Simulation summary

When 8H-SiC (at p = 5 GPa) is calculated with GFN1-xTB (tight binding), the volume is 11 Å³/atom. Measurements on SiC (8-layer polytype, P63mc) at ambient pressure find a volume of 10.34 Å³/atom (diffraction).
When Zr2HfS2Se4 [P3m1] is calculated with DFT-LDA, the volume is 23 Å³/atom.
We ran SevenNet-0 (machine-learned potential) on Pd2AgSn [Fm-3m] and found that its volume is 17 Å³/atom.
We ran HSE on Z-phase TaCrN [P4/nmm] (+1.5% biaxial strain in the (001) plane) and found that its volume is 11 Å³/atom.
We ran MACE-MPA-0 (machine-learned potential) on Ba2CuO3 [Immm] ((001) plane strained biaxially by +0.75%) and found that its volume is 18 Å³/atom.
When LaTi2Ga2 [I4/mmm] is calculated with r²SCAN, the volume is 21 Å³/atom.
When Zr5W [C2/m] is calculated with GGA-PBEsol, the volume is 21 Å³/atom.
When RbIrS2 [R-3m] is calculated with WC, the volume is 21 Å³/atom.